First-principles data

1. O3 Ru1 Ti1 [R-3]: DFT (PBEsol) formation energy -1.94 eV/atom
2. Ta3MoC4 [Pmmm]: DFT (PBEsol) formation energy -0.49 eV/atom
3. Mg1 O3 Sn1 [P21/m]: rVV10 formation energy -2.07 eV/atom
4. La2 O7 Zr2 [C2/m]: r2SCAN meta-GGA formation energy -3.65 eV/atom [experiment: La2 O7 Zr2 (Fd-3m): formation enthalpy = -4102 kJ/mol (powder, 298 K, high-temperature oxide melt drop solution calorimetry)]
5. In3 Ti1 [I4/mmm]: PET-OMat-S (machine-learned potential) formation energy -0.04 eV/atom
6. Al5 As4 In1 P2 [P3m1]: DFT (PBEsol) formation energy -0.42 eV/atom
7. In3 Rh4 Ti1 [P4/mmm]: HSE06 hybrid DFT formation energy -0.78 eV/atom
8. In2Ga2Te5Se [Cm]: HSE06+D3(BJ) formation energy -0.38 eV/atom
9. cubic CaNbO3: RPA@r2SCAN (remark: doubtful: it includes the strain energy of another functional's geometry) formation energy -2.88 eV/atom
10. I4 K2 Li1 Tl1 [P2/m]: PET-OMat-S (machine-learned potential) formation energy -1.28 eV/atom
11. Cu1 Mg4 Zn1 [I422]: N12 formation energy -0.04 eV/atom
12. BaCu2O3 [Cmmm]: MACE-MPA-0 (machine-learned potential) formation energy -1.41 eV/atom
13. Cs1 Ga1 H6 Li1 Rb1 [P3m1]: DFT (PBEsol) formation energy -0.22 eV/atom
14. Cs1 K1 Na4 Rb2 Te4 [I4mm]: AM05 (remark: doubtful: it includes the strain energy of another functional's geometry) formation energy -0.97 eV/atom
15. As1 Ga1 Ni5 [P4/mmm]: r2SCAN meta-GGA formation energy -0.29 eV/atom
16. ordered MnS0.75Se0.25 [Cm]: r2SCAN+rVV10 (remark: not the ground state) formation energy -1.03 eV/atom
17. F1 O3 Se1 Tl1 [P21/m]: r2SCAN+D3(BJ)-ATM formation energy -1.09 eV/atom
18. ordered Sn0.8Ge0.2S [I4]: WC (remark: doubtful: it includes the strain energy of another functional's geometry) formation energy -0.49 eV/atom
19. ordered ScTe0.5S0.5 [R3m]: PET-MAD-S 1.6 (machine-learned potential) formation energy -1.72 eV/atom
20. ScIn4N5 [I-4m2]: vdW-DF formation energy -0.43 eV/atom
21. Ba1 Ca1 Mg1 [I4mm]: DFT (PBEsol) formation energy -0.04 eV/atom
22. ordered Sr0.25Ca0.75S [P4/mmm]: HSE06 hybrid DFT formation energy -2.31 eV/atom
23. Cs1 F6 Fr2 Sc1 [I4/m]: PBEsol+SOC (remark: doubtful: it includes the strain energy of another functional's geometry) formation energy -3.27 eV/atom
24. Sn2Bi2Te4S [Cm]: r2SCAN meta-GGA formation energy -0.23 eV/atom
25. Rh2Ge [P-62m]: DFT (PBEsol) formation energy -0.38 eV/atom
26. Hf2 P3 Si1 [P-4m2]: DFT (PBEsol) formation energy -0.97 eV/atom
27. L12 Pt3Sn: LAK formation energy -0.34 eV/atom [experiment: formation enthalpy = -200.8 kJ/mol (298 K, direct calorimetry)]
28. Al1 B1 Nb1 Ti2 [P4/mmm]: HSE06 hybrid DFT formation energy -0.40 eV/atom
29. KLiSe [Pnma]: optPBE-vdW formation energy -1.27 eV/atom
30. Bi1 Ga1 S2 [P2/c]: DFT (PBEsol) formation energy -0.48 eV/atom
31. Al2 As1 Ga2 Sb3 [Cm]: OFR2 (remark: doubtful: it includes the strain energy of another functional's geometry) formation energy -0.24 eV/atom
32. Au5 Mo1 [Cmmm]: r2SCAN meta-GGA (remark: not the ground state) formation energy 0.23 eV/atom